zircon-type CaCrO4, pressurized to 5 GPa by PET-OMAD-S (machine-learned potential) => volume per atom 12.7 Å^3/atom; vs experiment: CaCrO4 (I41/amd) at ambient pressure: volume 13.89 Å³/atom (diffraction)
SrScCuTe3 [#63] by DFT (PBEsol) => volume per atom 26.7 Å^3/atom
6H-ZnS [#186], pressurized to 1.5 GPa by r2SCANh => volume per atom 19.2 Å^3/atom; vs experiment: ZnS (4-layer polytype, P63mc) at ambient pressure: volume 19.81 Å³/atom (diffraction)
ordered Sn0.6Si0.2Ge0.2 [#160] by optPBE-vdW => volume per atom 30.8 Å^3/atom
SrRu2O6 [P-31m] by SevenNet-l3i5 (machine-learned potential) => volume per atom 14.1 Å^3/atom
RhPtAl2 [I4/mmm] by DFT (r2SCAN) => volume per atom 13.8 Å^3/atom
WZ AlAs, ε_[0001] = -2.4%, uniaxial by DFT (r2SCAN) => volume per atom 22.5 Å^3/atom; vs experiment: unstrained AlAs (F-43m): volume 22.67 Å³/atom (diffraction)
L12 PtAu3 [Pm-3m] by DFT (PBEsol) => volume per atom 16.5 Å^3/atom
Ti6In2N [#123] by MS-B86bl => volume per atom 16.2 Å^3/atom
Ga3Al2Bi2Sb3 [#5] by hybrid DFT (HSE06) => volume per atom 30.2 Å^3/atom
CaAsO2Cl [#11] by DFT (LDA) => volume per atom 16.9 Å^3/atom
Na2Ga2STe3 [P3m1] by HSE06+D3(BJ) => volume per atom 28.6 Å^3/atom
ordered Cd0.25Hg0.5Zn0.25Te [#115] by DFT (r2SCAN) => volume per atom 33.6 Å^3/atom
LaTiNi2Zn [#119] by OFR2 => volume per atom 17.0 Å^3/atom
RuPdO4 [Cmmm] by SevenNet-0 (machine-learned potential) => volume per atom 11.1 Å^3/atom
SbSeS [Cm] by rev-vdW-DF2 => volume per atom 27.4 Å^3/atom